Simulation summary

anti-CdI2-type dititanium oxide(11-20) slab, 5.9 Å slab by GGA-PBE => work function 3.1 eV
SiGe (space group #4) by GGA-PBEsol => atomic volume 23 A^3/atom
Fe4Co (space group #166), Mn atom occupying a Co lattice site, with 14.3% manganese by GGA-PBE => D(E) averaged from about 0.4 eV below to about 0.4 eV above E_F 0.778 states/eV per atom, DOS spin polarization near E_F 6.09 %, total spin moment per cell 79.61 μ_B, highest spin moment of any atom 2.579 μ_B
Li2PNO6 (space group #155) by GGA-PBE => elastic stiffness constant C44 -0.79 GPa
Ca2OsH6 (space group #225) by PW91 => conduction-band effective mass 0.73 m0
TiNbC2 (space group #166) by GGA-PBE => calculated E_gap 0.0 eV
rock-salt LuS (space group Fm-3m), (001) surface, 10.6 Å film by GGA-PBEsol => work function 2.5 eV
ScInN2 (space group P4/mmm), (110) surface, 4.6 Å film by LDA => surface energy γ 1.2 J/m²
MgHgS2 (space group #160) by PET-OMat-S (machine-learned potential) => VRH shear modulus G 17.51 GPa, E_Hill 47.23 GPa, elastic stiffness constant C11 81.83 GPa, elastic stiffness constant C12 40.96 GPa, elastic stiffness constant C13 34.22 GPa, elastic stiffness constant C33 84.55 GPa
cadmium telluride (space group #5), Al atom occupying a Cd lattice site (site 2 of 2), biaxial ε_∥ = -1.5% on (10-10), doping level 1/12 by PET-MAD-S 1.6 (machine-learned potential) => ΔE_sub 0.4 eV
InGa2Sb3 (space group #1), neutral vacant Sb site (site 3 of 6), 24-atom supercell, referenced to the pure elements by PET-OMat-S (machine-learned potential) => formation enthalpy 1.7 eV
lithium zinc antimonide (space group #36), In atom occupying a Zn lattice site, 1 out of 8 by GGA-PBEsol => unit cell dimension a 4.595 Å, lattice parameter b 7.553 Å, c-axis length 7.087 Å, average distance from the dopant site to its 7 nearest neighbors 2.954 Å, change in average atomic volume 3.409 %
Ba2InBi (space group Amm2), (010) surface, 8.0 Å film by GGA-PBE => D(E) averaged from about 0.2 eV below to about 0.2 eV above E_F 0.983 states/eV per atom
HfTiGeSi3 (space group C2), (100) surface, 8.6 Å film by r²SCAN => D(E) averaged from about 0.2 eV below to about 0.2 eV above E_F 0.443 states/eV per atom
Mg3ZnS4 (space group #123) by LDA => atomic volume 17 A^3/atom
PtS2, neutral S vacancy in a sheet, under +2% of biaxial strain in its plane, 36-atom cell, S-rich by SevenNet-0 (machine-learned potential) => formation enthalpy 0.3 eV
Ag2Ga2TeSe3 (space group #42), Zn atom occupying a Ga lattice site, 1 out of 8 by GGA-PBEsol => ΔE_sub 0.1 eV
Cr3Se4(0 0 1) slab (space group #12), 11.2 Å slab by r²SCAN => work function 5.0 eV
GeSi5 (space group #2), neutral vacant Ge site, 24-atom host supercell, Si-rich regime by MACE-MPA-0 (machine-learned potential) (remark: doubtful: the cell, or its vacuum, may be too small for this result) => formation enthalpy 2.8 eV
wurtzite aluminum phosphide(11-20) slab (space group #186), 7.7 Å slab by HSE06@PBE => CBM depth below vacuum 3.7 eV
rutile-type iridium oxide, Sn atom occupying an Ir lattice site, 1 out of 8 by PET-MAD-S 1.6 (machine-learned potential) => ΔE_sub -1.7 eV
body-centered cubic potassium(1 1 0) slab, 14.8 Å slab by r²SCAN => calculated E_gap 0.0 eV; vs measured: bulk K (Im-3m): band gap = 0 eV (a metal, no gap)
Mo2S3Se (space group #31), 2D sheet, N = 2 layers by LDA (remark: doubtful) => CBM depth below vacuum 4.9 eV
manganese selenide (space group #166), P atom occupying a Se lattice site, 1 out of 14 by GGA-PBEsol => unit cell dimension a 3.730 Å, c-axis length 9.030 Å, average distance from the dopant site to its 6 nearest neighbors 2.384 Å, change in average atomic volume -2.792 %
GaTaC2(11-20) slab (space group #160), 3.4 Å slab by PBE0@PBE => CBM depth below vacuum 2.6 eV
MoTaS2Se2 (space group #187), As atom occupying a S lattice site, 1 out of 8 by PBE+D3(BJ) => ΔE_sub 2.4 eV
In3NPAs (space group Imm2), (100) surface, 4.0 Å film by GGA-PBEsol => calculated smallest direct gap 0.371 eV
dinickel phosphide(10-10) slab (space group #189), 15.1 Å slab by LDA (remark: doubtful: it includes the strain energy of another functional's geometry) => surface energy γ 1.7 J/m²
alpha-silicon nitride by HSE06@PBE => calculated widest band gap in the vicinity of the Fermi level 6.089 eV, calculated highest occupied to lowest unoccupied eigenvalue gap 6.089 eV; vs measured: optical gap = 5.6 eV (powder, diffuse reflectance edge)
WMoSe4 (space group #12), 2D sheet, N = 2 layers by r²SCAN => CBM depth below vacuum 3.9 eV
In4GaAs5 (space group #8), neutral vacant As site (site 4 of 5), 30-atom supercell, referenced to the pure elements by PET-MAD-S 1.6 (machine-learned potential) => formation enthalpy 2.6 eV
hexagonal gadolinia(0001) slab, 11.7 Å slab by r²SCAN => CBM depth below vacuum 2.0 eV; vs measured: Gd2O3 (Ia-3): electron affinity = 2.5 eV